| crystal | symmetry | system | method | remark | result | lab value |
|---|---|---|---|---|---|---|
| ClH₂I₃La₂ | P3m1 | on the lattice of Y2H2ClI3 | LDA (VWN) | - | calculated band gap 2.58 eV | - |
| AgBaCaIrN | Imma | - | HSE | - | density of states within about 0.2 eV of the Fermi level 0.372 states/eV per atom | - |
| ordered Ga₀.₂Al₀.₈P | Imm2 | on the lattice of GaAl4As5 | HSE | - | calculated smallest direct gap 2.555 eV | - |
| Hf2SSe2Te | Pm | - | HSE06+D3(BJ) | - | volume 24.6 Å³/atom | - |
| ordered Sr₁.₅Ca₁.₅Ga₂As₄ | C2 | - | HISS | - | mean electron effective mass 0.35 m_e | - |
| GaGe₂P | I4̄2d | - | PET-OMat-S (machine-learned potential) | - | shear modulus (Hill average) 39.87 GPa; Young's modulus (Hill average) 97.66 GPa; elastic constant C11 98.13 GPa; elastic constant C12 39.41 GPa; elastic constant C13 39.99 GPa; elastic constant C33 97.32 GPa | - |
| intermetallic Au₃SnBi₂ | I4/mmm | - | OFR2 | - | formation energy -0.04 eV/atom | - |
| ordered In₀.₂Al₀.₈P | Imm2 | +6.75% shear strain between [100] and [001] | r²SCAN | - | energy relative to the unstrained cell 18.83 meV/atom; shear stress 4.163 GPa | - |
| intermetallic TaPtAl | F4̄3m | - | r²SCAN | - | volume 18.3 Å³/atom | - |
| AsCdISr | R3̄m | -2% biaxial strain in the (0001) plane | PET-OMat-S+D3(BJ) (machine-learned potential) | without LO-TO splitting | highest zone-center phonon frequency 183 cm-1 | - |
| ordered In₀.₂₅Ga₀.₇₅P₀.₇₅As₀.₂₅ | Amm2 | -1% uniaxial strain along [001] | MS-B86bl | - | volume 22.5 Å³/atom | - |
| ordered W₀.₈Mo₀.₂C | Amm2 | - | GGA-PBEsol | without LO-TO splitting | highest zone-center phonon frequency 687 cm-1 | - |
| LaPt3Al2 | P6/mmm | - | r²SCAN | - | calculated band gap 0.00 eV | - |
| intermetallic FeAu₃ | Pmmn | - | HSE | - | formation energy -0.07 eV/atom | - |
| titanium cobalt silicide Ti₂CoSi | F4̄3m | - | GGA-PBEsol | - | formation energy -0.41 eV/atom | - |
| cubic F₆MnZr | - | -1% biaxial strain in the (001) plane | PBE0 | - | net magnetic moment 0.62 μB/atom | - |
| lithium platinum oxide Li₂PtO₃ | C2/m | - | r²SCAN | - | shortest distance from O to its first shell of neighbours 2.026 Å; longest distance from O to its first shell of neighbours 2.179 Å | - |
| beryllium zinc selenide BeZn₂Se₃ | Imm2 | - | r²SCAN+D3(BJ)-ATM | - | volume 20.5 Å³/atom | - |
| GeSi3 | P2/m | -0.5% biaxial strain in the (010) plane | optB88-vdW | without LO-TO splitting | highest zone-center phonon frequency 493 cm-1 | Si0.75Ge0.25 (diamond-type random alloy, Fd-3m): highest zone-centre phonon = 502 cm⁻¹ (film, 300 K, Raman scattering) |
| beta-FeB | Pnma | - | r²SCAN | without LO-TO splitting | highest zone-center phonon frequency 804 cm-1 | - |
| rubidium gold selenide RbAuSe | Cmcm | - | DFT-LDA | - | mean electron effective mass 0.32 m_e | - |
| CdCu₂S₂Se₂Sn | Fmm2 | - | DFT-LDA | doubtful: it includes the strain energy of another functional's geometry | formation energy -0.36 eV/atom | - |
| intermetallic Sr₂PdZn | R3m | - | GGA-PBEsol | without LO-TO splitting | highest zone-center phonon frequency 193 cm-1 | - |
| rhombohedral La₂MnNiO₆ | - | - | PET-OMat-S (machine-learned potential) | - | lowest optical phonon at the zone centre (negative if imaginary) 60.24 cm⁻¹ | - |